{"compound": "LiGeSi", "space_group": "R3m", "method": "PBEsol+D3(BJ)+SOC", "density of states within about 0.2 eV of the Fermi level [states/eV per atom]": 0.288, "mean Fermi velocity [10⁵ m/s]": 7.585}
{"compound": "Co4ScYB4", "space_group": "P4/mmm", "method": "GGA-PBE", "density of states within about 0.4 eV of the Fermi level [states/eV per atom]": 0.457}
{"compound": "rock-salt indium phosphide(001)", "system": "16.4 Å thick film", "method": "GGA-PBEsol", "mean distance to the nearest neighbour [Å]": 2.697, "distance between the film's outermost nuclei [Å]": 13.81, "shortest distance between two atoms [Å]": 2.688}
{"compound": "gallium phosphide (GaP)", "system": "(110) surface plane, 7.7 Å thick film", "method": "HSE06@PBE", "electron affinity [eV]": 3.9, "measured": "electron affinity = 3.45 eV (single crystal, (110) face, cleaved surface, approximate preliminary value, photoemission)"}
{"compound": "β-cristobalite silica", "space_group": "I-42d", "system": "neutral silicon monovacancy (V_{Si}), 24-atom cell, O-rich growth conditions", "method": "WC", "remark": "doubtful: it includes the strain energy of another functional's geometry", "defect formation energy [eV]": 8.1}
{"compound": "Ba3SrZr4O12", "space_group": "Pm", "method": "mBJ", "computed band gap [eV]": 4.2}
{"compound": "C40 CrSi2", "space_group": "P6222", "method": "GGA-PBEsol", "computed smallest direct gap [eV]": 0.491, "measured": "smallest direct gap = 0.67 eV (optical absorption)"}
{"compound": "iron (Fe)", "space_group": "Fm-3m", "system": "(111) surface plane, 7.9 Å thick film", "method": "EAM (force field)", "surface energy [J/m²]": 1.2, "measured": "Fe (phase not stated): mean surface energy = 1.95 J/m² (solid-vapor surface)"}
{"compound": "CsCl-type PdLi(110)", "space_group": "Pm-3m", "system": "8.3 Å thick film", "method": "revPBE", "surface energy [J/m²]": 0.8}
{"compound": "TaNbN2", "space_group": "P-6m2", "system": "neutral Nb-on-Ta antisite, 48-atom cell, from the pure elements", "method": "GGA-PBE", "remark": "doubtful: it includes the strain energy of another functional's geometry", "defect formation energy [eV]": -0.2}
{"compound": "NbC", "space_group": "P63/mmc", "system": "(10-10) surface, 9.6 Å film", "method": "DFT-LDA", "density of states within about 0.2 eV of the Fermi level [states/eV per atom]": 0.586}
{"compound": "ordered Ga0.5Al1.5O3", "space_group": "R3", "system": "neutral aluminum monovacancy (V_{Al}) (site 1 of 3), supercell of 40 atoms", "method": "GGA-PBEsol", "mean outward shift of the defect site's first shell of neighbours [Å]": 0.155, "largest shift of a host atom [Å]": 0.178}
{"compound": "V2WMoS8", "space_group": "Pmm2", "system": "neutral W-on-V antisite (site 1 of 2), 24-atom cell", "method": "optB88-vdW", "remark": "doubtful", "density of states within about 0.4 eV of the Fermi level [states/eV per atom]": 0.374}
{"compound": "ordered PtIn1.5Al0.5(010)", "space_group": "Cmmm", "system": "6.3 Å thick film", "method": "PET-OMat-S (machine-learned potential)", "surface energy [J/m²]": 0.9}
{"compound": "IrSi", "space_group": "P213", "system": "(001) surface, 4.7 Å film", "method": "GGA-PBEsol", "ionization potential [eV]": 4.9}
{"compound": "HfZrO4", "space_group": "Cmmm", "method": "MACE-MPA-0+D3(BJ) (machine-learned potential)", "volume [Å³ per atom]": 13}
{"compound": "Al2PAs", "space_group": "Pmn21", "system": "(110) surface, 3.4 Å film", "method": "PET-OMat-S (machine-learned potential)", "surface energy [J/m²]": 0.6}
{"compound": "SnTiCaSrO6", "space_group": "Pmmm", "method": "vdW-DF-C09", "volume [Å³ per atom]": 13}
{"compound": "TaMoS2Te2", "space_group": "P-6m2", "system": "neutral O interstitial, 24-atom cell, from the pure elements", "method": "GGA-PBE", "remark": "doubtful: it includes the strain energy of another functional's geometry", "defect formation energy [eV]": -0.3}
{"compound": "Sn3TiSe8", "space_group": "P2/m", "method": "PBE+D3(BJ)", "volume [Å³ per atom]": 24}
{"compound": "Cs2NO8I", "space_group": "I-4m2", "method": "MACE-MPA-0 (machine-learned potential)", "bulk modulus [GPa]": 11}
{"compound": "ordered Zr0.5Ti0.5Si", "system": "thin (100)-oriented layer, about 7 Å thick, orientation given in the ordered crystal's axes, with tantalum in place of the outermost titanium", "method": "GGA-PBE", "computed band gap [eV]": 0.0}
{"compound": "ordered In0.5Ga0.5S", "space_group": "Pmn2_1", "system": "neutral sulfur monovacancy (V_{S}) (next to 1 Ga and 2 In), 32-atom cell, chemical potentials of the pure elements", "method": "DFT-LDA", "remark": "doubtful: it includes the strain energy of another functional's geometry", "defect formation energy [eV]": 2.6}
{"compound": "Ga6P3Sb2As", "space_group": "C2", "method": "r²SCAN", "energy of formation [eV per atom]": -0.4}
{"compound": "NbSb3O10", "space_group": "Cm", "method": "SevenNet-0 (machine-learned potential)", "transverse speed of sound in a polycrystal [km/s]": 2.280, "elastic Debye temperature [K]": 314.3}
{"compound": "NiFeB2(010)", "space_group": "Pmn2_1", "system": "5.2 Å thick film", "method": "GGA-PBE", "work function [eV]": 4.5}
{"compound": "NiSnBr6", "space_group": "R3", "system": "sheet, 1 layer", "method": "rev-vdW-DF2", "energy of formation [eV per atom]": -0.7}
{"compound": "ordered Mg0.5Zn0.5O", "space_group": "P3m1", "system": "(0001) biaxial strain, ε_∥ = +3%", "method": "GGA-PBEsol", "lattice constant a [Å]": 3.365, "lattice constant c [Å]": 4.902}
{"compound": "CoIrGeSi(100)", "space_group": "P2_1", "system": "18.4 Å thick film", "method": "optB88-vdW", "work function [eV]": 4.5}
{"compound": "NbZrSi2(11-20)", "space_group": "R-3m", "system": "3.7 Å thick film", "method": "GGA-PBE", "density of states within about 0.2 eV of the Fermi level [states/eV per atom]": 0.566}
{"compound": "ordered HfS0.5Se1.5", "space_group": "C2/m", "system": "freestanding sheet, 1-layer", "method": "PBE+D3(BJ)", "ionization potential [eV]": 5.6}
{"compound": "SnNiCu2", "space_group": "P2_1/m", "method": "GGA-PBEsol", "volume [Å³ per atom]": 13, "measured": "SnNiCu2 (Fm-3m): volume = 13.26 Å³/atom (diffraction)"}